DFT results

GeSi5 (space group P-1), carbon substituting for germanium, site fraction 1/4 | hybrid DFT (HSE06) | calculated widest gap near the Fermi level: 0.569 eV | calculated gap between filled and empty levels: 0.569 eV
SrTiO3 (space group Cm), V substituting for Ti, under +0.75% of biaxial strain in the (11-20) plane, 25% V | PBE+U (remark: doubtful) | calculated widest gap near the Fermi level: 0.993 eV [expt.: undoped SrTiO3 (Pm-3m): band gap = 3.2 eV (bulk)]
MgZn2O3 (space group R3), Al substituting for Zn (site 2 of 2), 1 in 8 | DFT (r2SCAN) | calculated widest gap near the Fermi level: 1.900 eV | calculated gap between filled and empty levels: 0.000 eV [expt.: MgZn2O3 (alloy, P63mc): band gap = 3.99 eV (film, optical transmission)]
HfSn3S8 (space group R-3m), chlorine substituting for sulfur (next to 1 Hf and 2 Sn), 6.25% Cl-doped | DFT-PBE | calculated widest gap near the Fermi level: 0.750 eV | calculated gap between filled and empty levels: 0.000 eV
InAl7N4P4 (space group Cm) | TPSS | calculated widest gap near the Fermi level: 0.633 eV | calculated gap between filled and empty levels: 0.633 eV
2H-WSe2, bismuth substituting for selenium, site fraction 1/16 | DFT (r2SCAN) | calculated widest gap near the Fermi level: 0.822 eV | calculated gap between filled and empty levels: 0.000 eV [expt.: undoped WSe2 (2H, P63/mmc): band gap = 1.2 eV]
monoclinic HfO2, neutral oxygen monovacancy (3-fold site), 24-atom simulation cell | DFT (r2SCAN) | calculated widest gap near the Fermi level: 3.046 eV | calculated gap between filled and empty levels: 1.272 eV [expt.: undoped HfO2 (monoclinic, P21/c): band gap = 5.7 eV]
fergusonite LuTaO4 (space group C2/c), niobium substituting for tantalum, site fraction 1/4 | HSE06@PBE | calculated widest gap near the Fermi level: 5.711 eV | calculated gap between filled and empty levels: 5.711 eV
chalcopyrite AgInS2, zinc substituting for silver, 12.5% Zn-doped | DFT (r2SCAN) | calculated widest gap near the Fermi level: 0.733 eV | calculated gap between filled and empty levels: 0.000 eV [expt.: undoped AgInS2 (chalcopyrite, I-42d): band gap = 1.87 eV (direct)]
wurtzite BeTe | hybrid DFT (HSE06) | calculated widest gap near the Fermi level: 2.894 eV | calculated gap between filled and empty levels: 2.894 eV [expt.: BeTe (zinc blende, F-43m): band gap = 2.8 eV (300 K, indirect, optical reflection)]
W2SSe3 (space group P3m1), neutral Se-on-S antisite, 24-atom cell | LAK | calculated widest gap near the Fermi level: 1.017 eV | calculated gap between filled and empty levels: 1.017 eV
InGaAlN3 (space group P3m1), mercury substituting for indium (site 1 of 2), site fraction 1/6 | DFT-PBEsol | calculated widest gap near the Fermi level: 0.493 eV | calculated gap between filled and empty levels: 0.000 eV
α-Zn3P2 (space group P42/nmc), neutral Li interstitial, 40-atom cell | DFT-PBE | calculated widest gap near the Fermi level: 0.299 eV | calculated gap between filled and empty levels: 0.000 eV [expt.: undoped Zn3P2 (P42/nmc): band gap = 1.5 eV]
PbSb2O6-type SrSb2O6 (space group P-31m) | PW91 | calculated widest gap near the Fermi level: 2.346 eV | calculated gap between filled and empty levels: 2.346 eV [expt.: band gap = 5.0 eV (powder, optical)]
GaAl4As3Sb2 (space group Cm) | RPBE | calculated widest gap near the Fermi level: 1.034 eV | calculated gap between filled and empty levels: 1.034 eV
wurtzite ZnS | DFT-PBE | calculated widest gap near the Fermi level: 2.071 eV | calculated gap between filled and empty levels: 2.071 eV [expt.: band gap = 3.91 eV (2H, 2 K, gap at Gamma)]